CaRbAs (P4/nmm); PBEsol; computed lowest direct band-gap energy E_dir: 1.516 eV
Al2InNP2 (Imm2), +3% biaxial strain parallel to (001); PBE0-1/3; computed lowest direct band-gap energy E_dir: 2.948 eV
InZn3ScO6 (R3m); PBE0; computed lowest direct band-gap energy E_dir: 3.741 eV
Ga3BP4 (R3m), [0001] axis strained uniaxially by +2%; evGW@r2SCAN; computed lowest direct band-gap energy E_dir: 1.852 eV
trirutile Bi2MgO6, -1% biaxial strain parallel to (001); r2SCAN+SOC; computed lowest direct band-gap energy E_dir: 0.176 eV; vs lab value: unstrained Bi2MgO6 (trirutile, P42/mnm): band gap 1.66 eV (powder, UV-Vis diffuse reflectance)
Pb5SSeTe3 (R3m); rev-vdW-DF2; computed lowest direct band-gap energy E_dir: 1.081 eV
MgCd2Se2Te (Imm2), on the lattice of MgZn2Se2Te; mBJ; computed lowest direct band-gap energy E_dir: 2.568 eV
Al2AsSb (P-4m2), -2.4% biaxial strain parallel to (001); rSCAN; computed lowest direct band-gap energy E_dir: 1.040 eV
BeTe (R-3m); rev-vdW-DF2; computed lowest direct band-gap energy E_dir: 2.771 eV; vs lab value: BeTe (zinc blende, F-43m): smallest direct gap 4.1 eV (300 K, optical reflection)
GeIBr2 (C2/m), at 8 GPa; r2SCAN+D3(BJ); computed lowest direct band-gap energy E_dir: 2.116 eV
Na2ThSb2 (P-3m1); r²SCAN; computed lowest direct band-gap energy E_dir: 1.481 eV
rock-salt CaTe (Fm-3m), under an applied pressure of 1.5 GPa; HSE06; computed lowest direct band-gap energy E_dir: 3.548 eV
Ba2CdSeO6 (Fm-3m); HSE06; computed lowest direct band-gap energy E_dir: 1.804 eV
Cu2SiSe3 (Imm2), constrained to the Cu2SiS3 lattice; HSE06; computed lowest direct band-gap energy E_dir: 0.756 eV
Ca5SrO6 (C2/m), -1.5% biaxial strain parallel to (001); WC; computed lowest direct band-gap energy E_dir: 3.686 eV
LuScAu2O6 (P2/m), +4.5% biaxial strain in the (100) plane, other dimensions held; mBEEF; computed lowest direct band-gap energy E_dir: 0.519 eV